DFT results

Compound, Symmetry, Case, Theory, Remark, Result, measured
wurtzite zinc sulfide(10-10), P6₃mc, 6.7 Å film, DFT-LDA, -, VBM depth below vacuum 6.33 eV, ZnS (phase not stated): ionisation energy = 7.5 eV
TaWSSe₃, P3m1, "neutral missing Ta atom (V_Ta), 24-atom cell, from the pure elements", PET-OMAD-S (machine-learned potential), doubtful: it includes the strain energy of another functional's geometry, defect formation enthalpy ΔH_f 4.72 eV, -
HfTi3N4, R-3m, "Pb substituting for Ti (site 2 of 2), 1 in 12", DFT (PBEsol), -, a-axis lattice constant 3.089 Å; cell parameter along the c axis 29.91 Å; avg. dopant–NN distance (6 neighbors) 2.338 Å; ΔV_atom/V_atom 4.667 %, -
barium aluminum tantalate, P4/mmm, "Zn at the Al position (Zn_Al), 1 in 4", DFT (PBE), doubtful, total magnetic moment per cell 1 μ_B; maximum local spin moment 0.145 μ_B, -
ordered In₀.₅Ga₀.₅AlSe₃, P1, "neutral Ga self-interstitial (Gaᵢ), 30-atom cell", DFT (PBEsol), -, maximum displacement of a host atom from its unrelaxed position 1.283 Å, -
PbF4, I4/mmm, -, PBE+D3(BJ), -, average electron effective mass 0.76 m₀, -
2H-tantalum disulfide, -, -, PBE+D3(BJ), -, volume 18.5 Å³ per atom, volume = 19.18 Å³/atom (diffraction)
ZrTi2N3, P-3m1, "neutral Zr vacancy, 24-atom cell", DFT (PBEsol), -, average DOS within approximately ±0.4 eV of the Fermi level 0.352 states/eV per atom, -
ordered ZnSe₀.₅Te₀.₅(11-20), R3m, 4.1 Å film, DFT (PBEsol), -, surface energy per unit area 0.27 J m-2, -
WGe₂SiO₈, Immm, -, DFT (PBE), -, average DOS within approximately ±0.4 eV of the Fermi level 0.231 states/eV per atom, -
ordered MgSe₀.₂₅Te₀.₇₅(010), Cm, 4.5 Å film, DFT (PBE), -, electron affinity (EA) 3.08 eV, -
ordered WTe₁.₅Se₀.₅, P3m1, -, optB86b-vdW, -, WTe₂–WSe₂ mixing energy (P63/mmc endmembers as reference) 21.08 meV atom⁻¹, -
ordered Hf₀.₄Zr₀.₆S₂, -, "As at the S position (As_S) (site 1 of 5) in a sheet, 10% As", DFT (PBE), -, electron work function 6.04 eV, -
HInO₂(100), Pmn2₁, 8.3 Å film, r2SCAN meta-GGA, -, VBM depth below vacuum 6.42 eV, -
YTlGe, Cmcm, "(010) surface, 15.5 Å film", PET-OMat-S (machine-learned potential), -, surface energy per unit area 0.90 J m-2, -
TaSiC₂(11-20), P3m1, 9.7 Å film, DFT (PBE), -, electron work function 3.98 eV, -
TiNiGe(100), Pnma, 6.1 Å film, DFT (PBE), doubtful: it includes the strain energy of another functional's geometry, surface energy per unit area 2.32 J m-2, -
InGaSSe, R3m, "sheet, 1 layer", PBE+D3(BJ), -, formation energy -0.50 eV per atom, -
ZrSeS₂, Pm, "two-dimensional structure, 1 layer", rev-vdW-DF2, -, cleavage energy E_cl 0.30 J m-2, -
InGa₂AsSb₂, P3m1, "neutral Sb self-interstitial (Sbᵢ), 24-atom cell, from the pure elements", DFT (PBEsol), doubtful, defect formation enthalpy ΔH_f 2.67 eV, -
O3-type sodium cobalt oxide, -, "neutral missing Na atom (V_Na), 28-atom cell", DFT (PBEsol), -, average displacement of first-nearest-neighbor atoms away from the defect site 0.032 Å; maximum displacement of a host atom from its unrelaxed position 0.101 Å, -
Mg₂Bi₃SbO₁₂, Cmm2, -, r2SCAN meta-GGA, -, calculated VBM–CBM gap 0.34 eV, -
Be₄NiSi, F-43m, "neutral Ni-on-Be antisite (Ni_Be), 24-atom cell, from the pure elements", DFT (PBEsol), -, defect formation enthalpy ΔH_f -1.65 eV, -
B2 AgSc, Pm-3m, "(110) surface, 12.0 Å film", WC, doubtful: it includes the strain energy of another functional's geometry, surface energy per unit area 1.40 J m-2, -